Simulation summary

cubic SrPb₃ (Pm-3m) | SCAN (remark: doubtful: it includes the strain energy of another functional's geometry) | energy of formation: -0.50 eV/atom
CoNiIrSi6 (Imm2) | DFT-PBEsol | density of states within about 0.4 eV of the Fermi level: 0.267 states/eV per atom | energy of mixing from CoNi2Si6 and CoIr2Si6 in the Immm structure: -7.636 meV/atom
rhombohedral Co₃PdGeSi₃ (R3) | DFT-PBEsol | lattice constant a: 6.372 Å | lattice constant c: 7.987 Å
demicheleite-(I) (BiSI) (Pnma) | HSE06@PBE | theoretical band gap: 2.51 eV; vs experimental value: band gap 1.63 eV (band-edge photoluminescence peak at room temperature)
trigonal TlAlPAs(11-20) slab (P3m1), 4.1 Å thick film | optB86b-vdW | electron affinity: 3.97 eV
trigonal Ga₃P₂As (P3m1) | DFT (LDA) (remark: doubtful: it includes the strain energy of another functional's geometry) | energy of formation: -0.36 eV/atom
orthorhombic magnesium silicon diphosphide (MgSiP₂) (Pna2₁), (010) surface, 12.1 Å thick film | DFT-PBEsol (remark: doubtful: it includes the strain energy of another functional's geometry) | surface energy: 0.74 J/m2
orthorhombic Nb₂VSi₆ (C222) | PET-OMat-S (machine-learned potential) | lowest optical phonon at the zone centre (negative if imaginary): 146.8 cm⁻¹
trigonal ordered WS₀.₇₅Te₁.₂₅ (P3m1), neutral missing S atom (V_S) (site 2 of 3), 48-atom host supercell | rVV10 | theoretical gap between filled and empty levels: 0.000 eV
monoclinic KO₃Cl(010) slab, 5.6 Å thick film | DFT (LDA) | ionization energy: 7.02 eV
tetragonal TiCoNiSi₆(100) slab (I4mm), 5.5 Å thick film | DFT-PBE | mean distance to the nearest neighbour: 2.347 Å | distance between the film's outermost nuclei: 3.872 Å | shortest distance between two atoms: 2.243 Å
orthorhombic ZrSiC₂ (Pmc2₁) | DFT-PBE | volume: 13.1 Å³/atom
Sn2SiGeO8 (P1) | MACE-MPA-0 (machine-learned potential) | bulk modulus: 18 GPa
smithsonite (zinc(II) carbonate) (R-3c) | RPBE | volume: 10.2 Å³/atom; vs experimental value: volume 9.39 Å³/atom (diffraction)
monoclinic ordered In₀.₅Ga₀.₅AlO₃ (Cm), neutral missing Al atom (V_Al) (4-fold site), relative to the pure elements, supercell of 30 atoms | r2SCAN+D3(BJ) (remark: doubtful: it includes the strain energy of another functional's geometry) | defect formation energy: 12.98 eV
HfW2TiO8 (Cmmm), (010) surface, 6.9 Å film | DFT-PBEsol | theoretical band gap: 0.00 eV